DFT results

* perovskite VSrO₃: GGA-PBEsol a-axis lattice constant 3.816 angstrom, crystallographic density D_x 5.575 g cm⁻³, average distance from each atom to its closest neighbor 2.066 angstrom; vs lab value: a = 3.842 Å (cubic perovskite, powder X-ray diffraction)
* Mo₂NbN₃ (space group P3̄m1): r²SCAN a-axis lattice constant 2.877 angstrom, cell length c 17.18 angstrom, crystallographic density D_x 8.810 g cm⁻³, average distance from each atom to its closest neighbor 2.187 angstrom
* CePd2Ga2 (space group P4/nmm), +1.5% biaxial strain in the (110) plane: GGA-PBEsol a-axis lattice constant 4.178 angstrom, cell length c 10.61 angstrom, crystallographic density D_x 8.838 g cm⁻³, average distance from each atom to its closest neighbor 2.622 angstrom, d_min(Pd–first shell) 2.473 angstrom, longest Pd–X distance (X = first-shell neighbor) 2.538 angstrom; vs lab value: unstrained CePd2Ga2 (P4/nmm): a = 4.425, c = 9.845 Å (polycrystal, 295 K, powder XRD)
* ordered Hf₀.₅Zr₀.₅O₂ (space group P2₁/m): GGA-PBE a-axis lattice constant 6.369 angstrom, unit cell dimension b 3.607 angstrom, cell length c 6.374 angstrom, crystallographic density D_x 8.112 g cm⁻³, average distance from each atom to its closest neighbor 2.069 angstrom, conventional-cell β 111.1 degrees
* SiO₂ (space group Ima2), -0.8% biaxial strain in the (001) plane: GGA-PBEsol (remark: doubtful) a-axis lattice constant 9.744 angstrom, unit cell dimension b 8.575 angstrom, cell length c 5.139 angstrom, strain perpendicular to the (001) plane -0.014 %
* ordered In₀.₂₅Ga₀.₇₅S (space group P3m1), -1% biaxial strain in the (0001) plane: r²SCAN+D3(BJ) a-axis lattice constant 3.606 angstrom, cell length c 15.85 angstrom, crystallographic density D_x 4.209 g cm⁻³, average distance from each atom to its closest neighbor 2.367 angstrom, d_min(Ga–first shell) 2.333 angstrom, longest Ga–X distance (X = first-shell neighbor) 2.611 angstrom
* MoTe₂ (space group P2₁/m), +1% uniaxial strain along [010]: r²SCAN+D3(BJ) a-axis lattice constant 6.317 angstrom, unit cell dimension b 3.529 angstrom, cell length c 13.86 angstrom, crystallographic density D_x 7.556 g cm⁻³, average distance from each atom to its closest neighbor 2.735 angstrom, d_min(Te–first shell) 2.698 angstrom; vs lab value: MoTe2 (1T' monoclinic, P21/m): a = 6.328, b = 3.475, c = 13.861 Å (single crystal, synchrotron XRD, on the paper's own axes); unstrained MoTe2 (β, monoclinic, P21/m): density 7.67 g/cm³
* TiHf₂CN₂ (space group P3m1), -0.5% biaxial strain in the (11-20) plane: GGA-PBE a-axis lattice constant 3.180 angstrom, cell length c 7.683 angstrom, crystallographic density D_x 10.93 g cm⁻³, average distance from each atom to its closest neighbor 2.208 angstrom, d_min(N–first shell) 2.205 angstrom, longest N–X distance (X = first-shell neighbor) 2.324 angstrom
* ordered Sn₀.₅Si₀.₅O₂ (space group P6₃), -1% biaxial strain in the (0001) plane: GGA-PBE a-axis lattice constant 5.331 angstrom, cell length c 9.492 angstrom, crystallographic density D_x 2.997 g cm⁻³, average distance from each atom to its closest neighbor 1.688 angstrom, d_min(O–first shell) 1.626 angstrom, longest O–X distance (X = first-shell neighbor) 1.649 angstrom
* Si5CGe4 (space group R3m), +1% biaxial strain in the (0001) plane: GGA-PBEsol a-axis lattice constant 3.802 angstrom, cell length c 46.20 angstrom, crystallographic density D_x 3.814 g cm⁻³, average distance from each atom to its closest neighbor 2.254 angstrom, d_min(Ge–first shell) 2.352 angstrom, longest Ge–X distance (X = first-shell neighbor) 2.391 angstrom
* Zn₂SrN₂ (space group P2/m), +0.8% uniaxial strain along [100]: r²SCAN a-axis lattice constant 4.106 angstrom, unit cell dimension b 3.392 angstrom, cell length c 5.593 angstrom, crystallographic density D_x 5.490 g cm⁻³, average distance from each atom to its closest neighbor 2.095 angstrom, d_min(Sr–first shell) 2.663 angstrom
* Pb3SnTi2O9 (space group Cm), +0.5% uniaxial strain along [010]: LDA (remark: doubtful: the cell may not be fully relaxed) a-axis lattice constant 9.781 angstrom, cell length c 6.834 angstrom, crystallographic density D_x 8.724 g cm⁻³, average distance from each atom to its closest neighbor 2.014 angstrom, d_min(O–first shell) 1.806 angstrom, longest O–X distance (X = first-shell neighbor) 2.088 angstrom
* Al₃In₃P₂As₄ (space group Cm), +1.6% biaxial strain in the (010) plane: GGA-PBEsol a-axis lattice constant 13.86 angstrom, unit cell dimension b 4.062 angstrom, cell length c 11.80 angstrom, crystallographic density D_x 4.348 g cm⁻³, average distance from each atom to its closest neighbor 2.492 angstrom, d_min(As–first shell) 2.471 angstrom
* MnCd₃As₂I₂ (space group P3m1): GGA-PBEsol a-axis lattice constant 4.461 angstrom, cell length c 14.82 angstrom, crystallographic density D_x 5.175 g cm⁻³, average distance from each atom to its closest neighbor 2.611 angstrom, d_min(As–first shell) 2.398 angstrom, longest As–X distance (X = first-shell neighbor) 2.580 angstrom
* α-Ga₄GeO₈ (space group C2/m), at 12 GPa: GGA-PBE a-axis lattice constant 11.71 angstrom, unit cell dimension b 3.008 angstrom, cell length c 9.447 angstrom, crystallographic density D_x 5.872 g cm⁻³, average distance from each atom to its closest neighbor 1.844 angstrom, d_min(Ga–first shell) 1.817 angstrom; vs lab value: Ga4GeO8 (C2/m): a = 12.169, b = 3.005, c = 9.414 Å (diffraction, on the paper's own axes)
* ordered SrZr₀.₅Ti₀.₅O₃ (space group P4mm), at 4 GPa: GGA-PBEsol a-axis lattice constant 5.600 angstrom, cell length c 4.058 angstrom, crystallographic density D_x 5.355 g cm⁻³, average distance from each atom to its closest neighbor 2.073 angstrom, d_min(O–first shell) 1.822 angstrom, longest O–X distance (X = first-shell neighbor) 2.063 angstrom